When BiH3 (space group #40) is calculated with HSE06+D3(BJ), the calculated smallest direct gap is 3.845 eV. We ran HSE03 on ordered Nb3Al0.5Ga0.5 (space group #200) (on the lattice of Nb6AlSn) and found that its density of states within about 0.2 eV of the Fermi level is 1.184 states/eV per atom. When LaAlO3 (R-3c) is measured, the refractive index is 2 (at 1240 nm, spectroscopic ellipsometry). We ran mBJ on cubic lanthanum aluminate and found that its reflectance at 589 nm is 12.35 %, its refractive index at 589 nm is 2.084, its extinction coefficient at 589 nm is 0.000, its refractive index at 193 nm is 2.308 and its extinction coefficient at 193 nm is 0.384. When YLuO3 (space group Pnma) (+3% biaxial strain in the (100) plane) is calculated with r²SCAN, the lattice constant a is 5.752 Å, the lattice constant b is 8.514 Å, the lattice constant c is 5.752 Å, the density is 7.354 g/cm³, the mean distance to the nearest neighbour is 2.221 Å and the shortest distance from Lu to its first shell of neighbours is 2.195 Å.